Formula & Space group & Case & Functional & Remark & Result & experimental value \\
\hline
Cs4CrSe4 & I-42m & - & MS2 & - & largest single-site spin moment (m$_{max}$) 1.876 Bohr magnetons & - \\
Fr$_2$CuCl$_5$ & P4/mmm & - & hybrid DFT (HSE06) & doubtful: the k-mesh, or the interpolation on it, may be too coarse & largest single-site spin moment (m$_{max}$) 0.658 Bohr magnetons & - \\
VW3S4Te4 & P3m1 & - & TPSS & doubtful & largest single-site spin moment (m$_{max}$) 0.775 Bohr magnetons & - \\
VAu$_2$ & Cmcm & +1.2% biaxial strain in the (010) plane & DFT (r2SCAN) & doubtful: the result may have an error that comes from the set-up or the analysis & largest single-site spin moment (m$_{max}$) 2.314 Bohr magnetons & - \\
NaNdSe2 & R-3m & - & hybrid DFT (HSE06) & - & largest single-site spin moment (m$_{max}$) 2.995 Bohr magnetons & - \\
CsCoCl$_3$ & P6$_3$/mmc & +2.25% biaxial strain in the (0001) plane & TPSS & - & largest single-site spin moment (m$_{max}$) 2.542 Bohr magnetons & CsCoCl3 (P63/mmc): ordered moment = 3.11 μB (for Co, extrapolated to 0 K, by neutron diffraction, on a single crystal) \\
Tl$_2$CoSnTe$_4$ & I$\bar{4}$2m & - & hybrid DFT (HSE06) & - & largest single-site spin moment (m$_{max}$) 2.513 Bohr magnetons & - \\
SrMn$_3$O$_4$ & Cmmm & - & hybrid DFT (HSE06) & - & largest single-site spin moment (m$_{max}$) 4.218 Bohr magnetons & - \\
SrCuFe$_2$F$_8$ & Cmmm & - & DFT (PBEsol) & - & largest single-site spin moment (m$_{max}$) 3.842 Bohr magnetons & - \\
CsCrS$_2$O$_8$ & P$\bar{3}$ & - & OFR2 & - & largest single-site spin moment (m$_{max}$) 2.785 Bohr magnetons & - \\
CsMnBiCl$_6$ & P312 & - & DFT-LDA & - & largest single-site spin moment (m$_{max}$) 4.231 Bohr magnetons; E$_{MCA}$ (positive: easy axis, negative: easy plane) 0.027 meV atom⁻¹; E$_{MCA}$/V (easy axis positive) 0.136 MJ/m³; orbital magnetic moment μ$_L$ of the most magnetic species 0.007 Bohr magnetons & - \\
PuO$_2$ & I4$_1$/amd & - & SCAN+rVV10 & - & largest single-site spin moment (m$_{max}$) 4.124 Bohr magnetons & - \\
Ca$_2$ScMoO$_6$ & C2/m & - & hybrid DFT (HSE06) & doubtful & largest single-site spin moment (m$_{max}$) 0.807 Bohr magnetons & - \\
C$_{12}$H$_{11}$Cl$_3$CoN$_6$ & P$\bar{1}$ & at 1 GPa & r2SCAN+rVV10 & - & largest single-site spin moment (m$_{max}$) 2.457 Bohr magnetons & - \\
Ca3Fe2O5I2 & I4/mmm & - & hybrid DFT (HSE06) & - & largest single-site spin moment (m$_{max}$) 4.218 Bohr magnetons & - \\
Y$_3$Ni$_2$MnAl$_3$ & P$\bar{6}$2m & spins 120° spiral & WC & - & largest single-site spin moment (m$_{max}$) 2.638 Bohr magnetons & - \\
CrAs$_2$ & Pnnm & - & rSCAN & not the ground state & largest single-site spin moment (m$_{max}$) 3.071 Bohr magnetons & - \\
Cd$_2$NiC$_{10}$N$_4$O$_8$H$_{14}$Cl$_4$ & P$\bar{1}$ & - & PBEsol+SOC & - & largest single-site spin moment (m$_{max}$) 1.557 Bohr magnetons; maximum absolute local orbital moment 0.125 Bohr magnetons & - \\
VPt$_2$S$_6$ & P$\bar{3}$m1 & at 4 GPa & HSE12s & - & largest single-site spin moment (m$_{max}$) 1.322 Bohr magnetons & - \\
Ca$_2$RhZnO$_6$ & C2/m & at 2.5 GPa & MGGAC & - & largest single-site spin moment (m$_{max}$) 1.534 Bohr magnetons & - \\
BaLaNiSbO6 & Cm & - & mBJ & - & largest single-site spin moment (m$_{max}$) 1.802 Bohr magnetons & - \\
TaMnIr6 & P4/mmm & spins up-up-down & DFT (PBEsol) & - & largest single-site spin moment (m$_{max}$) 2.886 Bohr magnetons; density of states within about 0.4 eV of the Fermi energy 0.784 states/eV per atom; spin polarization near the Fermi level 10.60 % & - \\
MnSe & P$\bar{3}$m1 & +1% biaxial strain in the (0001) plane & LDA (VWN) & - & largest single-site spin moment (m$_{max}$) 3.924 Bohr magnetons & - \\
Na$_2$Mn$_3$Cl$_8$ & R$\bar{3}$m & spins parallel & hybrid DFT (HSE06) & - & largest single-site spin moment (m$_{max}$) 4.567 Bohr magnetons & - \\